DFT results

formula & symmetry & case & theory & remark & result & experiment \\
\hline
LiBeAlF6 & P312 & - & HSE & - & theoretical band gap 10.7 eV & - \\
Pb4Fe2O7 (lead iron oxide) & C2/m, no. 12 & - & r2SCAN+U & - & largest atomic moment 3.76 μB; magnetisation 0.00 T; lead of parallel spins over the best other order -199 meV per magnetic atom & - \\
Li5CuN2 (lithium copper nitride) & Pmmm, no. 47 & - & HSE & - & magnetic moment 0.0 μB/atom & - \\
WMnP (tungsten manganese phosphide) & Pnma, no. 62 & - & r²SCAN & - & volume 13 Å³/atom & - \\
Mn5Fe6Cu3 & P4mm & - & r²SCAN & the magnetic order is undecided & largest atomic moment 3.58 μB; magnetisation 0.99 T; size of the spin polarisation at Fermi level 14 %; lead of parallel spins over the best other order -47 meV per magnetic atom & - \\
K3VS4 (potassium vanadium sulfide) & Cmc2_1, no. 36 & - & r2SCAN+rVV10 & - & volume 27 Å³/atom & K3VS4 (Pnma): volume = 27.56 Å³/atom (diffraction) \\
W3AsTe5 & R-3m & - & r2SCAN+rVV10 & - & magnetic moment 0.0 μB/atom & - \\
CsC8P & P21/m & - & r2SCAN+rVV10 & - & volume 15 Å³/atom & - \\
AgBrF4 & I4/mcm & - & HSE & - & theoretical band gap 3.3 eV & - \\
BaTaVN4 (barium tantalum vanadium nitride) & I-4, no. 82 & ISPIN = 1 & r²SCAN & - & density 5.33 g/cm³; cohesive energy 6.06 eV/atom & - \\
CaCoF4 (calcium cobalt fluoride) & P2/c, no. 13 & - & r2SCAN+U & - & magnetic moment 0.0 μB/atom & - \\
Sr6NiI10 (strontium nickel iodide) & P-1, no. 2 & - & r²SCAN & - & volume 46 Å³/atom & - \\